DFT results

pyrite-type magnesium ditelluride (space group No. 205), (111) plane strained biaxially by +1.5% by LDA -> electron effective mass m* 0.41 m0
tetragonal perovskite lead titanium oxide, (001) plane strained biaxially by +3% by r2SCANh -> calculated E$_g$ (direct) 2.820 eV
cubic potassium niobium oxide, (110) plane strained biaxially by -1.5% by SevenNet-0+D3(BJ) (machine-learned potential) -> volume 12.9 Å^3/atom [experimental value: unstrained KNbO3 (P4mm): volume = 12.98 Å³/atom (diffraction)]
gadolinium scandate (space group No. 156) by LDA -> net magnetization 1.40 μ_B/atom
V$_4$Bi$_5$LiO$_{18}$ (space group No. 8) by PBE+U -> net magnetization 0.00 μ_B/atom
AlIn$_2$N$_3$ (space group No. 119) by PBE0@PBE -> calculated E$_g$ (direct) 2.084 eV
MoW$_4$C$_5$ (space group No. 8), under uniaxial strain of -3% in the [010] direction, other dimensions fixed by GGA-PBEsol -> DOS within ~0.2 eV of E$_F$ 0.155 states/eV per atom, ΔE vs. the undeformed cell 23.87 meV per atom, applied uniaxial stress (σ > 0 for tension) -24.28 GPa
chalcopyrite copper gallium selenide, (001) biaxial strain, ε$_∥$ = +1.5%, ε$_⊥$ = 0 by MACE-MPA-0+D3(BJ) (machine-learned potential) -> lowest optical phonon frequency at Γ (imaginary shown as negative) 63.28 cm^-1
ZrHf$_2$S$_6$, 2D sheet, +1.5% in-plane biaxial strain by GGA-PBE (remark: doubtful) -> electron effective mass m* 0.50 m0
Ni$_7$PdGe$_7$Si (space group No. 6), (001) plane strained biaxially by -0.8% by GGA-PBEsol -> DOS within ~0.4 eV of E$_F$ 0.353 states/eV per atom
La3Sc (space group Imm2), -2.4% uniaxial strain along [010] by BLYP -> volume 35.8 Å^3/atom
Co$_3$RhSi$_4$ (space group No. 146), (0001) plane strained biaxially by +0.8% by GGA-PBE -> perpendicular strain ε$_⊥$ along the (0001) normal -0.614 %
SnAgCa$_2$ (space group No. 38) by GGA-PBEsol -> volume 26.8 Å^3/atom
Cr6Cu2CN (space group Fm-3m), +3.6% biaxial strain in the (111) plane, other dimensions held by GGA-PBEsol -> mean nearest-neighbour distance 2.071 Å, minimum distance from Cr to its nearest neighbors 1.914 Å, d$_{max}$ from Cr to its first coordination shell 1.935 Å
Bi$_2$ZrMg (space group No. 166) by GGA-PBEsol -> ΔE$_f$ -0.20 eV per atom
HgSrPCl (space group No. 25) by r2SCAN+D3(BJ)-ATM -> ΔE$_f$ -1.17 eV per atom
hexagonal-diamond Ge (space group P63/mmc) by LDA (remark: doubtful) -> shear modulus (VRH average) 50.15 GPa, polycrystalline Young's modulus (Hill) 122.6 GPa, C$_{11}$ 144.6 GPa, C$_{12}$ 51.72 GPa, C$_{13}$ 22.56 GPa, C$_{33}$ 179.5 GPa [experimental value: Ge (Fd-3m): Young's modulus = 128 GPa; Ge (diamond, Fd-3m): shear modulus = 56.6 GPa (isotropic polycrystal average)]
NiRu$_2$VSi$_2$ (space group No. 26) by SevenNet-0 (machine-learned potential) -> volume 12.8 Å^3/atom
zirconium(IV) chloride (space group No. 13), ε_[100] = -3%, uniaxial by PBE+D3(BJ) -> a 6.136 Å, b lattice parameter 7.490 Å, lattice constant c 6.180 Å, D$_{calc}$ 2.832 g cm⁻³, mean nearest-neighbour distance 2.393 Å, minimum distance from Cl to its nearest neighbors 2.325 Å [experimental value: ZrCl4 (P2/c): a = 6.361, b = 7.407, c = 6.256 Å (X-ray diffraction, on the paper's own axes); unstrained ZrCl4 (P2/c): density = 2.8 g/cm³ (298 K)]
TiHfSi$_4$ (space group No. 22), 7.5 GPa by GGA-PBE -> d$_{max}$ from Ti to its first coordination shell 2.845 Å, volumetric strain -4.792 %
ReMo$_2$TaS$_8$ (space group No. 25), (010) biaxial strain, ε$_∥$ = -1.5%, ε$_⊥$ = 0 by r2SCAN+D3(BJ) -> mean nearest-neighbour distance 2.390 Å, minimum distance from S to its nearest neighbors 2.383 Å, d$_{max}$ from S to its first coordination shell 2.435 Å
TaTiBa$_2$O$_6$ (space group No. 123), +1.12% [100]/[001] shear strain by GGA-PBE -> mean nearest-neighbour distance 2.181 Å, minimum distance from Ta to its nearest neighbors 2.015 Å, d$_{max}$ from Ta to its first coordination shell 2.037 Å
V$_2$Hf$_3$Se$_8$Te$_2$ (space group No. 156), under uniaxial strain of +1.5% in the [1$\bar{1}$00] direction, other dimensions fixed by PBE+D3(BJ) -> net magnetization 0.15 μ_B/atom
BaPtSi3 (space group I4mm), -1.5% uniaxial strain along [001] by PW91 -> calculated band gap 0.00 eV [experimental value: unstrained BaPtSi3 (I4mm): band gap = 0 eV (a metal, no gap)]